Relaxed structures from a DFT study of GaP (F-43m) with Cd on 6.25% of the Ga sites (1.5×10²¹ cm⁻³); periodic array of neutral dopants, at the undoped r2SCAN lattice

They can include metastable forms, forms that only their symmetry keeps from distorting, and reference structures, such as a clean host or a free molecule. Many lattices were held, and may come from another functional.

A doped cell (CdGa15P16), relaxed in r2SCAN on the undoped crystal's lattice:
{"group": "I-43m", "cell": {"a": 10.904}, "sites": [["Cd", "2a", 0, 0, 0], ["Ga", "6b", 0, 0, 0.5], ["Ga", "24g", 0.0016, 0.2514, 0.2514], ["P", "8c", 0.1318, 0.1318, 0.1318], ["P", "24g", 0.1236, 0.1236, 0.6258]]}
